Simulation summary

Within r2SCAN+rVV10, PdAgTl (P63/mmc) is found to have a net magnetic moment of 0.0 μB per atom.
HfMoO4 (Cmmm) was studied in r2SCAN meta-GGA, where its formation energy equals -2.8 eV per atom.
Within HSE06 with spin-orbit coupling, Ba2YGaTe5 (Cmc21) is found to have a share of Rashba's pattern in the valence edge's spins in HSE06 of 100 %.
Within r2SCAN meta-GGA, TiO2 (P-3m1) is found to have a net magnetic moment of 0.0 μB per atom.
Within r2SCAN meta-GGA, scheelite-type HfGeO4 is found to have a bulk modulus of 238 GPa. Measurements on it find a bulk modulus of 242 GPa (high-pressure angle-dispersive powder X-ray diffraction).
Within PBEsol, at 300 K with vibrations, Fe3Ni2 (I4/mmm) is found to have a volume at 300 K with vibrations by PBEsol of 10.97 Å³ per atom.
Within AMSET without the carriers' screening of phonons (r2SCAN's bands fitted to HSE06's, with spin-orbit coupling), NaMgBO3 (C2/c) is found to have a mobility of holes at 900 K by AMSET of 1 cm²/(V s), a peak power factor with holes at 900 K by AMSET of 2.5 μW/(cm K²), a Seebeck coefficient with 10¹⁹ holes per cm³ at 900 K by AMSET of 557 μV/K, a peak figure of merit with holes at 900 K for an assumed lattice of 0.21, a mobility of holes at 900 K by AMSET along the second-best axis of 1 cm²/(V s) and a rate at which polar phonons scatter holes in the pure crystal at 900 K of 1430.9 per ps.
Within Boltzmann equation in r2SCAN+rVV10, Zn2Sn2SbP3 (C2) is found to have a share of the lattice thermal conductivity that is tunnelling between modes at 300 K by the Boltzmann equation in r2SCAN of 0.32 %, a ratio of the best direction's lattice thermal conductivity to the worst's at 300 K by the Boltzmann equation in r2SCAN of 1.15, a lattice thermal conductivity in its worst direction at 300 K by the Boltzmann equation in r2SCAN of 17.34 W/(m K), a mean width of the phonons, as a share of their frequency, at 300 K by the Boltzmann equation in r2SCAN of 0.52 % and a mean lattice thermal conductivity in r2SCAN with dispersion forces at 300 K of 18.3 W/(m K).
Within Boltzmann equation in r2SCAN, Gd3YO6 (R-3) (remark: without scattering by spins) is found to have a ratio of the lattice thermal conductivity in r2SCAN at 300 K in the best direction to that in the worst of 1.1, a lattice thermal conductivity in r2SCAN at 300 K in the worst direction of 9.52 W/(m K) and a mean lattice thermal conductivity at 300 K by the Boltzmann equation in r2SCAN of 10.13 W/(m K).
Within Boltzmann equation in the hybrid HSE06, with Sr's mass set to 137.3, SrGd2O4 (Pnma) (temperature: 300, mass of: Sr, mass: 137.3) is found to have a mean width of the phonons, as a share of their frequency, at 300 K by the Boltzmann equation in HSE06, with one element's mass changed of 4.13 %, a share of the lattice thermal conductivity that is tunnelling between modes at 300 K by the Boltzmann equation in HSE06, with one element's mass changed of 18.93 %, a share of the heat-carrying phonons' scattering that is by four-phonon collisions at 300 K by the Boltzmann equation in HSE06, with one element's mass changed of 15.9 % and a free path beyond which half of the heat is carried at 300 K by the Boltzmann equation in HSE06, with one element's mass changed of 10.6 nm.
Within strained cells' stresses (r2SCAN+rVV10), AgMg2AlTe4 (I-42m) (temperature: 300, carriers: holes, doping: 19) is found to have a longitudinal modulus, as AMSET was given it of 63 GPa.
The (11-2) surface of LiLa3MnO7 (P21/m) was studied in r2SCAN meta-GGA, where its surface energy equals 1.1 J/m².
α-Zn3V2O8 was studied in HSE06 hybrid DFT, where its calculated least direct gap equals 4.39 eV. As measured, it has a band gap of 2.96 eV (powder, UV-vis absorption edge with integrating sphere).
Within DFT (PBEsol), WMn3B4 (Pm) is found to have a mean spin polarisation of a current that phonons alone scatter of -39 %, a largest spin polarisation along any direction of a current that phonons alone scatter of 52 %, a size of the mean spin polarisation of a current that phonons alone scatter of 39 % and a phonon-limited resistivity at 300 K along the best direction of 24.01 μΩ cm.
Sc4NiGe8 (Pmm2) was studied in isotropic Eliashberg theory in r2SCAN, where its superconducting temperature by isotropic Eliashberg theory in r2SCAN, with any correction for spin-orbit coupling equals 0.2 K.
spinel MgSc2Se4 (Fd-3m) (gap: HSE06, wavelength: 589, thickness: 500) was studied in an independent-particle absorption spectrum (r2SCAN, shifted to HSE06's gap), where its calculated height of the onset of absorption above the band gap equals 0.41 eV, its refractive index at 589 nm equals 2.81 and its birefringence at 589 nm equals 0.000.
Within r2SCAN, of the electrons alone, at long wavelengths, Ti2ON2 (P1) is found to have a birefringence of 0.039 and a refractive index of 3.158.
Within r2SCAN meta-GGA, ThTaC2 (Pnma) is found to have a net magnetic moment of 0.0 μB per atom.
Within r2SCAN meta-GGA, the (10-12) surface of IrB3 (P63/mmc) is found to have a surface energy of 1.8 J/m².
TiTaMo (C2/m) was studied in r2SCAN+rVV10, for the best-conducting or the mean polarisation (remark: above a zero of ε1 at 2.36 eV that is too damped to count), where its energy of the lowest plasmon for the best-conducting or the mean polarisation equals 10.38 eV.
SrAl4O7 (C2/c) was studied in r2SCAN+rVV10, where its formation energy equals -3.3 eV per atom.
Within r2SCAN+rVV10, Er4Sb3 (I-43d) is found to have a mean linear thermal expansion at 300 K in the full quasi-harmonic approximation by r2SCAN of 12.6 10⁻⁶/K, a share of the positive part of the expansion at 300 K that modes with a negative Grüneisen parameter cancel, by r2SCAN with dispersion forces of 0.00 % and a thermal pressure coefficient with every mode excited by r2SCAN with dispersion forces of 2.68 MPa/K.
LuBiO3 (R3c) was studied in HSE06 hybrid DFT, where its calculated band gap equals 4.2 eV.
RaVS3 (Cmc21) was studied in r2SCAN meta-GGA (remark: the magnetic order is undecided), where its largest atomic moment equals 0.91 μB, its magnetisation equals 0.10 T and its lead of parallel spins over the best other order equals 0.0 meV per magnetic atom.
Within r2SCAN meta-GGA, the (11-26) surface of ZrFe3 (R-3m) is found to have a work function of 4.0 eV.
Mg3CdS4 (P-43m) was studied in r2SCAN meta-GGA, where its calculated band gap equals 3.3 eV.
Within r2SCAN meta-GGA, RuZn (P4/nmm) is found to have a formation energy of -0.1 eV per atom.
Within Boltzmann equation in the hybrid HSE06, MgCd2Te3 (Cc) is found to have a ratio of the best direction's lattice thermal conductivity to the worst's at 300 K by the Boltzmann equation in HSE06 of 1.12, a lattice thermal conductivity in its worst direction at 300 K by the Boltzmann equation in HSE06 of 4.39 W/(m K), a mean width of the phonons, as a share of their frequency, at 300 K by the Boltzmann equation in HSE06 of 1.40 %, a mean lattice thermal conductivity at 300 K by the Boltzmann equation in HSE06 of 4.64 W/(m K) and a mean lattice thermal conductivity in HSE06 at 300 K in grains of 20 nm of 0.993 W/(m K).
Ca3Cu4Sn4 (Immm) was studied in r2SCAN meta-GGA, where its formation energy equals -0.4 eV per atom.
The (011) surface of Ba2Pd2Sn (Immm) was studied in r2SCAN+rVV10, where its work function equals 2.3 eV.
Within r2SCAN+rVV10, 3R-LiTiS2 (remark: the magnetic order is undecided) is found to have a net magnetic moment of 0.2 μB per atom.
Li3ZnF6 (R3) was studied in vdW-DF-cx, where its density equals 3.30 g/cm³, its energy above competing phases equals 21 meV/atom and its states at Fermi level equals 0.78 per eV per atom.